Cs2NiTeO6 [P-3m1] | PBEsol (remark: without LO-TO splitting) | ω_max(Γ) 693 cm^-1
Cd1 I3 [C2, No. 5], +2.4% biaxial strain in the (100) plane, other dimensions held | r²SCAN | ⟨dNN⟩ 2.839 Å | minimum first-shell distance around I 2.822 Å | largest I–ligand distance in the first coordination shell 2.938 Å
bismuth dioxide (BiO2) [I41/amd, No. 141] | PBEsol | average volume per atom 17.5 Å³ per atom [lab value: BiO2 (P21/m): volume 23.80 Å³/atom (298 K, diffraction)]
Co2 Re1 Si1 [Fm-3m, No. 225] | HSE06 (remark: doubtful: it includes the strain energy of another functional's geometry) | formation enthalpy -0.06 eV atom⁻¹
Si3 Sn4 [R3m, No. 160] | vdW-DF2 | average DOS within approximately ±0.4 eV of the Fermi level 0.106 states/eV per atom
mercury sulfide (HgS) [P3m1, No. 156] | r²SCAN | average volume per atom 26.2 Å³ per atom [lab value: HgS (F-43m): volume 25.05 Å³/atom (diffraction)]
Pt4 Si5 V1 [P3m1, No. 156], +2.4% biaxial strain in the (0001) plane | r²SCAN | lattice strain perpendicular to the (0001) planes -1.426 %
y-yttrium disilicate, +1% biaxial strain in the (010) plane, other dimensions held | r²SCAN | ⟨dNN⟩ 1.731 Å | minimum first-shell distance around O 1.611 Å | largest O–ligand distance in the first coordination shell 1.684 Å
Al3 Ca2 Mg1 Pd4 [P-4m2, No. 115] | TPSS (remark: doubtful: it includes the strain energy of another functional's geometry) | formation enthalpy -0.66 eV atom⁻¹
sulfur (S) [C2/c, No. 15] | rev-vdW-DF2 | calculated Eg (direct) 2.001 eV
Au1 V4 [Fmmm, No. 69] | PET-OMat-S (machine-learned potential) (remark: without LO-TO splitting) | ω_max(Γ) 264 cm^-1
Mg4RhCd2Ag [R-3m] | PBEsol | calculated VBM–CBM gap 0.00 eV
Co9 Fe1 Pt2 [P3m1, No. 156], +3% biaxial strain in the (11-20) plane, other dimensions held | PBEsol | average DOS within approximately ±0.4 eV of the Fermi level 1.002 states/eV per atom | spin polarization around the Fermi energy -61.59 % | largest local magnetic moment (spin contribution) 2.775 Bohr magnetons | strain energy per atom 32.22 meV/atom | mean in-plane normal stress in the tension-positive convention 13.70 GPa
Cs2SrSnGeTe4 [Cm] | SevenNet-0 (machine-learned potential) (remark: without LO-TO splitting) | ω_max(Γ) 169 cm^-1
Au1 C4 Cu1 Rb2 [P4/mmm, No. 123] | DSH | calculated Eg (direct) 4.464 eV
Ni1 Se8 Zn5 [F-43m, No. 216] | MACE-MPA-0 (machine-learned potential) | B0 61 GPa